Calculated properties

## rock-salt lead monoselenide, P = 4 GPa
LDA results
computed band gap: 0.00 eV
experimental value: PbSe (NaCl type, Fm-3m) at ambient pressure: band gap = 0.26 eV (at L)

## C2 Pb1 Si1 [P3m1]
PBE results
remark: doubtful
low-frequency dielectric constant: 15.5

## BiSbO4 (bismuth antimonate) [Cmmm]
LDA results
m_e*: 0.37 m₀

## Au1 Ni2 Sn1 [Fm-3m]
PBE results
volume: 14.9 Å³ per atom

## ZrO2 (zirconium(IV) oxide) [P4_2/nmc]
PET-OMat-S (machine-learned potential) results
wavenumber of the lowest-lying optical phonon at the Brillouin zone centre (negative if imaginary): 92.12 1/cm

## H1 N1 Ni2 [P-4m2], P = 8 GPa
PBE results
remark: doubtful
density of states within about 0.2 eV of the Fermi energy: 0.289 states/eV per atom

## γ-copper monoiodide, P = 4 GPa
HSE06 results
computed band gap: 2.86 eV
experimental value: CuI (F-43m) at ambient pressure: band gap = 2.95 eV

## B1 Ga1 P2 [P3m1]
PBE results
C33: 291.6 GPa
C44: 65.51 GPa

## V6O13 (hexavanadium tridecaoxide) [C2/m], -1.5% (001) biaxial strain, out-of-plane dimension fixed
PBE results
density of states within about 0.4 eV of the Fermi energy: 0.324 states/eV per atom
spin polarization near the Fermi level: 58.25 %
maximum local spin moment: 0.693 Bohr magnetons
mean biaxial stress (tension positive): -7.525 GPa

## GeSi2 [C2/c]
mBJ results
computed smallest direct gap: 1.164 eV

## hexagonal Li3Sb [P63/mmc]
PBEsol results
enthalpy of formation: -0.64 eV/atom

## Hg1 Se2 Zn1 [P6_3mc]
PET-OMat-S (machine-learned potential) results
C44: 17.47 GPa
Poisson's ratio (Hill): 0.322
v_L (polycrystal): 3.338 km/s
transverse acoustic velocity v_T in polycrystalline form: 1.710 km/s
Θ_D (elastic): 189.9 K

## Ag1 Cl2 Cu1 [R-3m]
HSE06+D3(BJ) results
remark: doubtful: the step to a band edge, which was taken from another method's bands, may not hold here
computed band gap: 1.89 eV

## Re1 S2 Se2 V1 [P3m1]
PBE+D3(BJ) results
density of states within about 0.2 eV of the Fermi energy: 0.849 states/eV per atom

## Al1 Ga2 In2 N5 [C222_1], uniaxial [010] strain of +0.5%
GFN1-xTB (tight binding) results
volume: 14.4 Å³ per atom

## Nb1 Te4 W1, two-dimensional crystal, in-plane strain: +4%, biaxial
PBEsol results
electron work function: 5.06 eV

## B2NP [P3m1], +2% biaxial strain in the (11-20) plane
LDA results
volume: 8.8 Å³ per atom

## Ge5 Si10 Sn1 [P1], uniaxial [010] strain of -2.4%
GFN1-xTB (tight binding) results
strain energy E_s: 4.633 meV atom⁻¹
σ (uniaxial, tension positive): -2.681 GPa

## Na2 O4 Sn1 Sr1 [P-6m2], uniaxial [0001] strain of +1.6%
GW (G₀W₀@PBE) results
computed smallest direct gap: 2.709 eV

## Al2 Ba3 O8 Sn1 [Cm]
SevenNet-0 (machine-learned potential) results
enthalpy of formation: -2.52 eV/atom

## Mn1 Ni1 O6 Sc2 [P2_1/c]
PBE+U results
magnetic moment per atom: 0.50 μB per atom

## AgCu3O2 [R-3m]
PBEsol results
cell parameter a: 5.602 Å
crystal density: 6.643 g cm⁻³
avg. NN distance r_NN: 1.887 Å

## Bi2 O6 Pb1 Zr1 [R3], ordered, space group R3, 100% unlike pairs
LDA results
cell parameter a: 5.980 Å
c-axis length: 14.61 Å
crystal density: 8.947 g cm⁻³
avg. NN distance r_NN: 2.175 Å

## Li5 O5 Ta1 [C2/m]
PBE results
shortest bond length from O to its first coordination sphere: 1.949 Å
distance from oxygen to the furthest atom in its first coordination sphere: 2.137 Å